Computed values

Ti$_{2}$Se$_{3}$Te (P-6m2, No. 187) was studied in HSE06, where its D(E) averaged from about 0.4 eV below to about 0.4 eV above E$_{F}$ equals 0.275 states/eV per atom.
C$_{10}$H$_{4}$Bi$_{2}$S$_{2}$ (P2$_{1}$/c, No. 14) was studied in rVV10, where its volume per atom equals 14.4 Å³/atom.
Within r²SCAN+rVV10, Hf$_{4}$MoSe$_{5}$Te$_{5}$ (P3m1, No. 156) is found to have a D(E) averaged from about 0.4 eV below to about 0.4 eV above E$_{F}$ of 0.334 states/eV per atom.
Within MS0, wurtzite MgTe is found to have a volume per atom of 34.0 Å³/atom. When it is measured, the volume is 32.42 Å³/atom (diffraction).
ZnPd$_{2}$In (Fm-3m, No. 225) was studied in SevenNet-l3i5 (machine-learned potential), where its volume per atom equals 16.4 Å³/atom.
Within MS-B86bl, W$_{2}$RuB$_{2}$ (P4/mbm, No. 127) is found to have a D(E) averaged from about 0.2 eV below to about 0.2 eV above E$_{F}$ of 0.616 states/eV per atom.
Within r²SCAN+D3(BJ)+SOC, C$_{20}$H$_{16}$Br$_{2}$ (P-1, No. 2) (1.5 GPa) is found to have a volume per atom of 9.3 Å³/atom. Experiment gives C20H16Br2 (P-1) at ambient pressure a volume of 10.60 Å³/atom (133 K, diffraction).
Within PBEsol, Ti$_{3}$IrCo$_{2}$ (P-3m1, No. 164) (+2% uniaxial deformation along [1-100]) is found to have a volume per atom of 13.5 Å³/atom.
Within r2SCAN, BaPdS$_{2}$ (Cmcm, No. 63) (-1% equibiaxial strain in (001)) is found to have an average electron effective mass of 0.57 m₀.
Pb4SnSe5 (R-3m) (at 4.5 GPa) was studied in PET-OMAD-S (machine-learned potential), where its volume per atom equals 25.9 Å³/atom.
Mg$_{2}$Cd$_{2}$S$_{3}$Te (R3m, No. 160) was studied in MACE-MPA-0+D3(BJ) (machine-learned potential), where its volume per atom equals 26.4 Å³/atom.
In3GaAs3P (P4/mmm) was studied in HSE06, where its computed bandgap equals 0.00 eV.
BaSb$_{2}$O$_{6}$ (P-31m, No. 162) was studied in PBEsol, where its crystal density equals 5.587 g/cc, its average nearest-neighbor distance equals 2.085 angstrom, its lattice constant a equals 5.335 angstrom, its cell parameter along the c axis equals 5.750 angstrom and its average distance from the Ba site to its 6 nearest neighbors equals 2.689 angstrom. As measured, BaSb2O6 (P-31m) has a = 5.304, c = 5.76 Å (294 K, diffraction).
Within r2SCAN, Sr$_{2}$TiRuO$_{6}$ (Fm-3m, No. 225) is found to have a net spin moment of 0.20 μ_B/atom.
Within LAK, ZrTaCSn (P-3m1) is found to have a D(E) averaged from about 0.4 eV below to about 0.4 eV above E$_{F}$ of 0.357 states/eV per atom.
Co$_{5}$Cu$_{2}$ (Immm, No. 71) was studied in r2SCAN, where its D(E) averaged from about 0.2 eV below to about 0.2 eV above E$_{F}$ equals 0.733 states/eV per atom, its electron spin polarization in an energy window around E$_{F}$ equals -62.53 % and its largest local spin magnetic moment μ$_{spin}$ equals 1.947 μB.
Within AM05, WMnPd$_{4}$ (P4/mmm, No. 123) (remark: not the ground state) is found to have a D(E) averaged from about 0.2 eV below to about 0.2 eV above E$_{F}$ of 0.551 states/eV per atom, an electron spin polarization in an energy window around E$_{F}$ of 0.65 % and a largest local spin magnetic moment μ$_{spin}$ of 3.804 μB.
Cs2RbTaS2Se2 (Cmm2) was studied in PBEsol, where its formation energy per atom equals -1.19 eV per atom.
Zr$_{12}$In$_{2}$BiAs (Fm-3, No. 202) was studied in PET-MAD-S 1.6 (machine-learned potential), where its volume per atom equals 22.2 Å³/atom.
SrIrNi (Imma, No. 74) was studied in PET-OMat-S (machine-learned potential), where its formation energy per atom equals -0.18 eV per atom.
Ti$_{3}$Mo$_{5}$ (P4/mmm, No. 123) was studied in r2SCAN, where its B$_{0}$ equals 195 GPa.
Within optB86b-vdW, CF$_{4}$ phase II (1 GPa) is found to have a computed E$_{g}$^dir of 9.689 eV.
Within GAM, PdNi$_{2}$Ge$_{4}$ (R-3m, No. 166) is found to have a formation energy per atom of -0.16 eV per atom.
ScGaAl$_{2}$P$_{4}$ (C2/m, No. 12) was studied in HSE06, where its computed bandgap equals 0.00 eV.